crystal  space group  system  functional  result  experiment
fcc La  -  -  DFT-PBEsol  lattice constant a 5.146 Å; density 6.772 g/cm³; mean distance to the nearest neighbour 3.638 Å; shortest distance between two atoms 3.638 Å  a = 5.304 Å (X-ray powder diffraction), density = 6.19 g/cm³ (ccp, 298 K)
ordered Hf₀.₅Zr₀.₅S₁.₅Se₀.₅  P3m1  -  r2SCAN+D3(BJ)  lattice constant a 3.673 Å; lattice constant c 11.88 Å  -
MoTiS₄  P6̄m2  Sc_Ti defect, 1-in-4 replacement  r2SCAN+D3(BJ)  lattice constant a 3.279 Å; lattice constant c 11.90 Å; mean distance from the doped site to its 6 nearest neighbours 2.496 Å; change in volume per atom 0.234 %  -
LuLaF₆  P2/m  Hf_La defect, 1-in-4 replacement  DFT-r2SCAN  lattice constant a 4.414 Å; lattice constant b 4.014 Å; lattice constant c 6.869 Å; mean distance from the doped site to its 8 nearest neighbours 2.217 Å; change in volume per atom -3.551 %  -